Task: estimate the r²SCAN result for potassium aluminum sulfide (KAlS3) in Cmc21.
Answer: cell volume per atom 25.3 A^3/atom

Q: What does GGA-PBEsol give for BAl4As5 in I-4?
A: The cell volume per atom is 20.7 A^3/atom.

Q: What does vdW-DF3-opt1 give for hcp aluminum (+0.8% uniaxial deformation along [0001])?
A: The cell volume per atom is 16.6 A^3/atom.
As measured, unstrained Al (Fm-3m) has a volume of 16.60 Å³/atom (diffraction).

Q: What does r²SCAN give for Fe3AlGe2 in Cmmm?
A: The cell volume per atom is 14.6 A^3/atom.

Task: estimate the HSEsol result for strontium niobium oxide (Sr2NbO4) in I4/mmm (+1% uniaxial deformation along [110]).
Answer: cell volume per atom 14.2 A^3/atom

Task: estimate the r²SCAN result for palladium germanide (Pd4Ge) in P2/m.
Answer: cell volume per atom 15.8 A^3/atom

Task: estimate the HSEsol result for Mg3La intermetallic in Pm-3m.
Answer: cell volume per atom 27.7 A^3/atom
Experiment gives Mg3La (Fm-3m) a volume of 26.16 Å³/atom (diffraction).

Task: estimate the MACE-MPA-0 (machine-learned potential) result for ZnGa4P4S in R3m (+1% biaxial strain in the (11-20) plane).
Answer: cell volume per atom 21.1 A^3/atom